DFT results

- tetragonal FSTb (P4/nmm): HSE06 N(E) within ~0.2 eV of EF 1.066 states/eV per atom, spin polarization around the Fermi energy -100 %, maximum local spin moment 5.964 μB
- YZrN2 (R-3m): MS0 N(E) within ~0.2 eV of EF 0.231 states/eV per atom, average Fermi velocity 8.434 10⁵ m/s
- orthorhombic Hf2Pb (Cmcm): PBEsol N(E) within ~0.2 eV of EF 0.799 states/eV per atom
- orthorhombic Au8NbV (Cmmm): r2SCAN+D3(BJ) N(E) within ~0.2 eV of EF 0.408 states/eV per atom, spin polarization around the Fermi energy -20.73 %, maximum local spin moment 1.712 μB
- orthorhombic MoW2 (Cmcm): HSE06 N(E) within ~0.2 eV of EF 0.369 states/eV per atom
- cubic Ag7Pt (Fm-3m), on the lattice of Rh7Pt: LDA+SOC N(E) within ~0.2 eV of EF 0.233 states/eV per atom
- tetragonal GdGe2MgPt (I-4m2): LDA+U N(E) within ~0.2 eV of EF 0.201 states/eV per atom, spin polarization around the Fermi energy -8.94 %, maximum local spin moment 6.918 μB
- orthorhombic PdV (Pmma), +1.5% uniaxial strain along [100]: optPBE-vdW N(E) within ~0.2 eV of EF 1.360 states/eV per atom, average Fermi velocity 2.579 10⁵ m/s, strain energy 2.559 meV atom⁻¹, uniaxial stress (tension positive) 3.540 GPa
- tetragonal In2TaTi3 (P4/mmm): SCAN+rVV10 N(E) within ~0.2 eV of EF 0.634 states/eV per atom
- cubic Fe3Ge (Fm-3m): r2SCAN (remark: doubtful) N(E) within ~0.2 eV of EF 0.789 states/eV per atom, maximum local spin moment 2.709 μB [experimental value: Fe3Ge (Pm-3m): ordered moment = 2.2 μB (for Fe, by magnetisation measurements)]
- tetragonal Al3Mn4Si (P4/mmm): LDA N(E) within ~0.2 eV of EF 0.999 states/eV per atom, spin polarization around the Fermi energy -42.57 %, maximum local spin moment 1.807 μB
- YPd2Ga (Fm-3m): MS2 N(E) within ~0.2 eV of EF 0.491 states/eV per atom, average Fermi velocity 6.698 10⁵ m/s
- NiZn5 (R32): r2SCAN+rVV10 N(E) within ~0.2 eV of EF 0.309 states/eV per atom
- rhombohedral Ni3Pt (R-3m), +1.5% shear strain between [1-100] and [0001]: HISS (remark: doubtful: the cell isn't fully relaxed) N(E) within ~0.2 eV of EF 0.172 states/eV per atom, spin polarization around the Fermi energy 36.89 %, maximum local spin moment 1.212 μB, strain energy -10.88 meV atom⁻¹, shear stress τ -0.682 GPa
- cubic BiGa (Fm-3m): HSE06 N(E) within ~0.2 eV of EF 0.514 states/eV per atom, average Fermi velocity 13.56 10⁵ m/s
- hexagonal B2InNb4P (P-6m2): HSE06 N(E) within ~0.2 eV of EF 0.176 states/eV per atom